formula	symmetry	case	functional	remark	result	expt.
ordered In₀.₅Ga₀.₅P	P3m1	(0001) biaxial strain, ε∥ = -4.5%, ε⊥ = 0	MACE-MPA-0+D3(BJ) (machine-learned potential)	without LO-TO splitting	top zone-centre optical mode 401 cm^-1	unstrained In0.5Ga0.5P (alloy, F-43m): highest zone-centre phonon 372 cm⁻¹ (infrared transmission)
Ba₃SnTi₂O₉	P4/mmm	-	PBEsol	-	density 6.513 g/cm^3; mean nearest-neighbour distance 2.159 Å; a-axis lattice constant 4.035 Å; cell length c 12.07 Å; average distance from the Sn site to its 6 nearest neighbors 2.046 Å	-
GaSiTaO₆	P4₂nm	at 7.5 GPa	PBE	-	harmonic mean of the directional hole effective masses 1.678 m_e	-
WO₃	P4/nmm	ε_biax = -2% in the (001) plane	SevenNet-0 (machine-learned potential)	-	lowest optical phonon frequency at Γ (imaginary shown as negative) -126.4 cm^-1	-
chalcopyrite CuGaSe₂	-	+1% strain along [001], no Poisson relaxation	HSE06	-	calculated minimum direct band gap 1.322 eV	unstrained CuGaSe2 (I-42d): band gap 1.68 eV (bulk)
HfTiO4	I-4m2	-0.8% biaxial strain in the (001) plane	PBE	-	lowest optical phonon frequency at Γ (imaginary shown as negative) -98.53 cm^-1	-
B2 CoTi	Pm-3m	-	EAM (force field)	-	VRH shear modulus G 29.99 GPa; polycrystalline Young's modulus (Hill) 83.49 GPa; elastic stiffness c11 132.6 GPa; elastic stiffness c12 127.3 GPa; elastic stiffness c44 87.65 GPa	shear modulus 54 GPa, Young's modulus 143 GPa, C11 203 GPa (rectangular parallelepiped resonance), C12 129 GPa (rectangular parallelepiped resonance), C44 68 GPa (rectangular parallelepiped resonance)
KScNb₂O₆	Amm2	-	PBEsol	-	electronic density of states near the Fermi level (within about 0.2 eV) 0.320 states/eV per atom	-
SnGe3Si8	P3m1	-2.4% biaxial strain in the (0001) plane	PBEsol	-	out-of-plane strain ε⊥ for the (0001) orientation 1.023 %	-
Ca₂LaCP	P4mm	at 6 GPa	r2SCAN	-	a-axis lattice constant 4.727 Å; cell length c 4.920 Å; density 3.959 g/cm^3; mean nearest-neighbour distance 2.527 Å; distance from lanthanum to the closest atom in its first coordination shell 2.322 Å; largest La–ligand distance in the first coordination shell 2.322 Å	-
Sc2GaAlO6	P-6m2	at 12 GPa	PBE	-	electron band mass 0.61 m_e	-
SnGeSi₂O₈	P1	under uniaxial strain of +0.75% in the [001] direction	PBEsol	-	calculated minimum direct band gap 3.512 eV	-